First-principles data

Task: estimate the HSE06 result for TaCsN2 (I-42d).
Answer: theoretical smallest direct gap 3.26 eV
In the lab, TaCsN2 (Fd-3m) shows a band gap of 2.2 eV (powder, diffuse reflectance).

Q: What does Meep, on r2SCAN with the gap of HSE06 give for lead hafnium oxide (I4/m)?
A: The WGP extinction ratio at 193 nm is 35.4 dB and the transmittance of the wire-grid polariser at a wavelength of 193 nm is 23 %.

Task: estimate the r²SCAN result for CuK3O (Pm-3m).
Answer: crystal density 2.24 g/cm³, energy relative to competing phases 255 meV per atom and cohesive energy per atom 2.32 eV per atom

Task: estimate the HSE06 result for silicon(IV) sulfide (Pna2_1).
Answer: theoretical smallest direct gap 4.25 eV

Q: What does the Boltzmann equation for a metal (on r2SCAN's electron-phonon coupling, with PBEsol's spin-orbit correction) give for TaSiTe (P4/nmm) (spin-orbit: if heavy)?
A: The phonon-limited electrical resistivity at 300 K (r2SCAN, including any spin-orbit correction) is 38.88 μΩ·cm, the phonon-limited electrical resistivity at 300 K in the lowest-resistivity direction is 28.13 μΩ·cm, the ratio of the resistivity along the least conductive direction to that along the most conductive is 5.85, the electron mean free path λ at 300 K (r2SCAN, with any SOC correction) is 6.5 nm, the Drude momentum relaxation time of electrons at 300 K in r2SCAN, with any spin-orbit coupling correction included is 12.8 fs and the line resistivity at 8 nm linewidth and 300 K (square cross-section, r2SCAN with any spin-orbit coupling correction) is 45.0 μΩ·cm.

Q: What does PBEsol give for CoFeB2 (Pmc2_1)?
A: The crystal density is 7.44 g/cm³ and the D(EF) is 0.51 per eV per atom.

Q: What does HSE06 give for GeSb12O20 (I23)?
A: The cell volume per atom is 15 Å³ per atom.

Task: estimate the HSE06 result for hexagonal manganese(II) telluride.
Answer: theoretical band gap Eg 1.4 eV
Measurements on it find a band gap of 1.3 eV (roughly, an indirect gap, at liquid-helium temperature, on a bulk sample).